{"formula": "SrB2S4", "sg": "P2/m", "case": "As substituting for S (site 1 of 2), 1 in 16", "xc": "r2SCAN", "calculated maximum gap around the Fermi energy [eV]": 1.354, "calculated energy of the lowest unoccupied state relative to the highest occupied state [eV]": 0.707}
{"formula": "monoclinic hafnium tin platinum sulfide (HfSn₂PtS₈)", "sg": "C2/m", "xc": "HSE06", "calculated maximum gap around the Fermi energy [eV]": 1.591, "calculated energy of the lowest unoccupied state relative to the highest occupied state [eV]": 1.591}
{"formula": "triclinic Zn₅CdS₂Se₄", "sg": "P1", "case": "In atom occupying a Zn lattice site (site 5 of 5), 1/10 substitution", "xc": "r2SCAN", "calculated maximum gap around the Fermi energy [eV]": 1.322, "calculated energy of the lowest unoccupied state relative to the highest occupied state [eV]": 0.000}
{"formula": "Sr2UCu2S5", "sg": "C2/m", "case": "neutral Cu vacancy, 30-atom cell", "xc": "CAM-B3LYP", "remark": "doubtful", "calculated maximum gap around the Fermi energy [eV]": 2.886}
{"formula": "Cd8S4SeTe3", "sg": "Pm", "xc": "r²SCAN+D4", "calculated maximum gap around the Fermi energy [eV]": 0.602, "calculated energy of the lowest unoccupied state relative to the highest occupied state [eV]": 0.602}
{"formula": "orthorhombic strontium magnesium germanide (SrMgGe)", "sg": "Pnma", "xc": "PBE0", "calculated maximum gap around the Fermi energy [eV]": 1.019, "calculated energy of the lowest unoccupied state relative to the highest occupied state [eV]": 1.019}
{"formula": "HfSn3O8", "sg": "Immm", "case": "neutral O vacancy (site 2 of 3), 24-atom cell", "xc": "PBEsol", "calculated maximum gap around the Fermi energy [eV]": 1.234, "calculated energy of the lowest unoccupied state relative to the highest occupied state [eV]": 1.234}
{"formula": "ZnGa2GeO6", "sg": "P-3m1", "case": "N substituting for O (next to 3 Ga), 1 in 24", "xc": "r²SCAN+rVV10", "calculated maximum gap around the Fermi energy [eV]": 0.466, "calculated energy of the lowest unoccupied state relative to the highest occupied state [eV]": 0.000}
{"formula": "Pb4SnSe2Te3", "sg": "C2/m", "case": "As substituting for Te (site 2 of 2), 1 in 9", "xc": "HSE06", "remark": "doubtful: the cells may differ in a second way, such as a distortion that only some of them made, so their differences needn't come from the stated change", "calculated maximum gap around the Fermi energy [eV]": 0.671}
{"formula": "orthorhombic BiGa₂SbO₈", "sg": "Cmmm", "xc": "r2SCAN", "calculated maximum gap around the Fermi energy [eV]": 0.933, "calculated energy of the lowest unoccupied state relative to the highest occupied state [eV]": 0.582}
{"formula": "trigonal beryllium selenide (BeSe)", "sg": "P3̄m1", "xc": "DD-r²SCANH", "calculated maximum gap around the Fermi energy [eV]": 4.514, "calculated energy of the lowest unoccupied state relative to the highest occupied state [eV]": 4.514, "expt.": "BeSe (F-43m): band gap = 4.0 eV"}
{"formula": "TlHgAsS3", "sg": "Cmce", "xc": "DD-r²SCANH", "calculated maximum gap around the Fermi energy [eV]": 2.342, "calculated energy of the lowest unoccupied state relative to the highest occupied state [eV]": 2.342}
{"formula": "monoclinic PbSeO₄", "sg": "P2₁/c", "xc": "LDA", "calculated maximum gap around the Fermi energy [eV]": 3.457, "calculated energy of the lowest unoccupied state relative to the highest occupied state [eV]": 3.457, "expt.": "band gap = 4.3 eV (powder, diffuse reflectance)"}
{"formula": "rhombohedral Sb₄SSeTe₄", "sg": "R3m", "case": "O atom occupying a S lattice site, 1/4 substitution", "xc": "r²SCAN0", "calculated maximum gap around the Fermi energy [eV]": 0.758, "calculated energy of the lowest unoccupied state relative to the highest occupied state [eV]": 0.758}
{"formula": "TlZnCl3", "sg": "C2/m", "case": "neutral Tl vacancy, 30-atom cell", "xc": "B3PW91", "calculated maximum gap around the Fermi energy [eV]": 4.009, "calculated energy of the lowest unoccupied state relative to the highest occupied state [eV]": 1.249, "total spin magnetic moment of the cell [μB]": 1, "max. atomic spin moment ms [μB]": 0.327}
{"formula": "orthorhombic In₂MoSbO₈", "sg": "Cmmm", "case": "neutral O vacancy (next to 2 In and 1 Sb), 24 atoms per supercell", "xc": "PBEsol", "remark": "not the ground state; doubtful: the moment doesn't fit the electron count, so bands are partly filled on this k-mesh", "calculated maximum gap around the Fermi energy [eV]": 0.965, "calculated energy of the lowest unoccupied state relative to the highest occupied state [eV]": 0.000}
{"formula": "rhombohedral magnesium rhodium bismuth oxide (Mg₂RhBiO₆)", "sg": "R3", "case": "neutral Bi interstitial, 40 atoms per supercell", "xc": "HSE06", "remark": "doubtful: the k-mesh, or the interpolation on it, may be too coarse", "calculated maximum gap around the Fermi energy [eV]": 1.268}
{"formula": "monoclinic Ga₂Sc₂GeO₈", "sg": "C2/m", "xc": "evGW0@PBEsol", "calculated maximum gap around the Fermi energy [eV]": 5.262, "calculated energy of the lowest unoccupied state relative to the highest occupied state [eV]": 5.262}
{"formula": "orthorhombic GaIn₂As₂Sb", "sg": "Pmm2", "case": "P atom occupying an As lattice site (site 3 of 4), 1/8 substitution", "xc": "HISS", "calculated maximum gap around the Fermi energy [eV]": 0.636, "calculated energy of the lowest unoccupied state relative to the highest occupied state [eV]": 0.636}
{"formula": "tetragonal rubidium gold iodide (Rb₃AuI₂)", "sg": "I4/mmm", "case": "neutral H interstitial, 30 atoms per supercell", "xc": "SCAN0", "calculated maximum gap around the Fermi energy [eV]": 2.805, "calculated energy of the lowest unoccupied state relative to the highest occupied state [eV]": 2.805, "total spin magnetic moment of the cell [μB]": 1, "max. atomic spin moment ms [μB]": 0.225}
{"formula": "tetragonal GaAgS₂", "case": "B atom occupying a Ga lattice site, doped with 25% boron", "xc": "DD-PBE0", "calculated maximum gap around the Fermi energy [eV]": 2.535, "calculated energy of the lowest unoccupied state relative to the highest occupied state [eV]": 2.535, "expt.": "undoped GaAgS2 (chalcopyrite, I-42d): band gap = 2.69 eV (300 K, direct)"}
{"formula": "kesterite-type SnZnCu₂Se₄", "case": "Zr atom occupying a Sn lattice site, 1/5 substitution", "xc": "HSE06", "calculated maximum gap around the Fermi energy [eV]": 1.065, "calculated energy of the lowest unoccupied state relative to the highest occupied state [eV]": 1.065, "expt.": "undoped SnZnCu2Se4 (kesterite, I-4): band gap = 1.0 eV (approximate value)"}
{"formula": "tetragonal HgCdC₄N₄S₄", "sg": "I4̄", "xc": "PBEsol", "calculated maximum gap around the Fermi energy [eV]": 2.644, "calculated energy of the lowest unoccupied state relative to the highest occupied state [eV]": 2.644, "expt.": "band gap = 3.27 eV"}
{"formula": "orthorhombic magnesium copper vanadium oxide (MgCuVO₄)", "sg": "Cmcm", "case": "Ge atom occupying a vanadium lattice site, 1/6 substitution", "xc": "HSE06", "calculated maximum gap around the Fermi energy [eV]": 1.566, "calculated energy of the lowest unoccupied state relative to the highest occupied state [eV]": 0.794, "total spin magnetic moment of the cell [μB]": 1, "max. atomic spin moment ms [μB]": 0.746}
{"formula": "zircon-type VGdO₄", "case": "Zr atom occupying a vanadium lattice site, doped with 16.7% zirconium", "xc": "N12", "calculated maximum gap around the Fermi energy [eV]": 2.161, "calculated energy of the lowest unoccupied state relative to the highest occupied state [eV]": 0.000}
{"formula": "tetragonal WO₃", "sg": "P4/ncc", "xc": "LDA", "calculated maximum gap around the Fermi energy [eV]": 0.890, "calculated energy of the lowest unoccupied state relative to the highest occupied state [eV]": 0.890, "expt.": "WO3 (P21/c): band gap = 2.8 eV (n-type)"}
{"formula": "Cd4Hg2Se5Te", "sg": "P3m1", "xc": "Hartree-Fock", "calculated maximum gap around the Fermi energy [eV]": 5.938, "calculated energy of the lowest unoccupied state relative to the highest occupied state [eV]": 5.938}
{"formula": "beta-GaS", "sg": "P6₃/mmc", "case": "Hf atom occupying a Ga lattice site, 1/16 substitution", "xc": "HSE06+D3(BJ)", "calculated maximum gap around the Fermi energy [eV]": 1.576, "calculated energy of the lowest unoccupied state relative to the highest occupied state [eV]": 0.000, "total spin magnetic moment of the cell [μB]": 1, "max. atomic spin moment ms [μB]": 0.381, "expt.": "undoped GaS (P63/mmc): band gap = 2.5 eV"}
{"formula": "hexagonal Bi₂Si₃O₉", "sg": "P6₃/m", "xc": "GW (G0W0 from r²SCAN)", "calculated maximum gap around the Fermi energy [eV]": 5.698, "calculated energy of the lowest unoccupied state relative to the highest occupied state [eV]": 5.698}
{"formula": "In5Al3P3As5", "sg": "Pm", "case": "neutral As vacancy (site 4 of 5), 32-atom cell", "xc": "HSE06", "remark": "doubtful: the run may have ended in a false, metastable or unconverged electronic or spin state", "calculated maximum gap around the Fermi energy [eV]": 0.480, "calculated energy of the lowest unoccupied state relative to the highest occupied state [eV]": 0.000, "total spin magnetic moment of the cell [μB]": 0.250, "max. atomic spin moment ms [μB]": 0.026}
{"formula": "monoclinic SiO₂", "sg": "C2/c", "case": "Re atom occupying a Si lattice site (site 1 of 2), 1/18 substitution", "xc": "RS-DDH", "remark": "doubtful", "calculated maximum gap around the Fermi energy [eV]": 5.159, "expt.": "undoped SiO2 (phase not stated): band gap = 9.0 eV (300 K)"}
{"formula": "rhombohedral magnesium indium hafnium oxide (MgIn₂HfO₆)", "sg": "R3", "case": "neutral In vacancy (site 1 of 2), 40 atoms per supercell", "xc": "r2SCAN", "calculated maximum gap around the Fermi energy [eV]": 2.347, "calculated energy of the lowest unoccupied state relative to the highest occupied state [eV]": 0.728}